We ran r2SCAN on K2NaNbF6 (I4/m) and found that its volume per atom is 15.3 Å³ per atom.

We ran r2SCAN+rVV10 on MgPtTe (F4̄3m, no. 216) and found that its volume per atom is 21.1 Å³ per atom.

When PbBi₂O₄ (C2, no. 5) is calculated with vdW-DF-cx, the volume per atom is 17.4 Å³ per atom.

When LuCu (Cmcm, no. 63) is calculated with r2SCAN, the volume per atom is 19.7 Å³ per atom.

When Zr16ZnAl3C13S7 (P3m1) (no spin) is calculated with r2SCAN, the volume per atom is 14.9 Å³ per atom.

We ran r2SCAN on Sm₂Ni₂In (Cmmm, no. 65) and found that its volume per atom is 21.2 Å³ per atom.

When BaCu3 (P-3) is calculated with r2SCAN, the volume per atom is 23.6 Å³ per atom.

When Li₂BeSiSe₄ (Pc, no. 7) is calculated with r2SCAN, the volume per atom is 21.2 Å³ per atom.

We ran PBEsol on Y4GaTe3 (P2/c) and found that its volume per atom is 27.6 Å³ per atom.

When ScHfVMo₃C₆ (P6̄c2, no. 188) is calculated with r2SCAN, the volume per atom is 10.6 Å³ per atom.

We ran PBEsol on Ni₁₁CuSn₂Te₄ (P4mm, no. 99) and found that its volume per atom is 15.0 Å³ per atom.

When MoTe2 (R3m) is calculated with HSE06+D3, the volume per atom is 23.1 Å³ per atom. In the lab, MoTe2 (P63/mmc) shows a volume of 24.96 Å³/atom (diffraction).

When Sc2HfN (R-3m) is calculated with r2SCAN, the volume per atom is 17.7 Å³ per atom.

When Li₂CaMgAl₂N₄ (P1̄, no. 2) is calculated with r2SCAN, the volume per atom is 11.2 Å³ per atom.

We ran r2SCAN on LiDyO2 (P21/c) and found that its volume per atom is 12.9 Å³ per atom. Experiment gives it a volume of 13.18 Å³/atom (diffraction).

We ran r2SCAN on Pt₂Ge (I4/mmm, no. 139) and found that its volume per atom is 16.8 Å³ per atom.